{"formula": "rhombohedral GeTe", "xc": "optB86b-vdW", "volume [Å^3/atom]": 27, "expt.": "GeTe (Fm-3m): volume = 26.81 Å³/atom (diffraction)"}
{"formula": "tetragonal TaAgO3", "xc": "r²SCAN", "lowest mode Grüneisen parameter among Γ-point phonons above 50 cm⁻¹": -0.29, "Grüneisen parameter γ of the highest Γ-point mode": 0.93, "pressure coefficient of the highest zone-center phonon frequency [cm⁻¹ per GPa]": 4.36, "maximum phonon frequency ω_max at the Gamma point (no NAC) [cm^-1]": 887, "pressure derivative of the highest Raman-active phonon frequency [cm⁻¹ per GPa]": 7.18, "bulk modulus K under hydrostatic loading [GPa]": 188}
{"formula": "TlPd3O4", "sg": "Fm-3m", "xc": "r2SCAN+rVV10", "magnetic moment per atom [μB per atom]": 0.0}
{"formula": "InMgBr3", "sg": "R-3", "xc": "optB86b-vdW", "magnetic moment per atom [μB per atom]": 0.0}